rhombohedral Co$_{2}$GeSi$_{3}$ in No. 166 was studied in r²SCAN, where its net magnetic moment equals 0.00 μB per atom.
Within r²SCAN, monoclinic MgSnI$_{4}$ in No. 10 is found to have a formation energy of -0.87 eV per atom.
Within r2SCAN0, BaPd7ClF15 in Pm is found to have a net magnetic moment of 0.08 μB per atom.
Within an estimate of Ce³⁺'s light (PBEsol ΔSCF and a learned potential's force constants, scaled to measurement), orthorhombic Lu$_{2}$OF$_{4}$ in No. 26 (site: Lu1) is found to have an estimated energy of Ce³⁺'s 5d-4f emission of 3.82 eV.